## monoclinic SnTi7Mg16O32 [C2, No. 5], start: r²SCAN
GW (G0W0@r²SCAN) results
computed VBM–CBM gap: 6.25 eV

## tetragonal Ga2Mg6Ca [P4/mmm, No. 123]
r2SCAN results
computed VBM–CBM gap: 0.00 eV

## tetragonal AlInAg2Te4 [I-4, No. 82]
HSE06 results
computed VBM–CBM gap: 1.47 eV

## tetragonal Ag2Lu [I4/mmm, No. 139]
r2SCAN results
computed VBM–CBM gap: 0.00 eV

## KLiS [P4/nmm]
HSE06 results
computed VBM–CBM gap: 4.16 eV

## Sr2Fe2O5 [Pbam]
HSE06 results
computed VBM–CBM gap: 3.71 eV
expt.: Sr2Fe2O5 (Ima2): band gap 2.0 eV (film, optical transmission edge)

## orthorhombic ZnMg2SeS2 [Cmc21, No. 36]
HSE06+D3 results
computed VBM–CBM gap: 4.00 eV

## BiPdS [P213]
r2SCAN results
computed VBM–CBM gap: 0.00 eV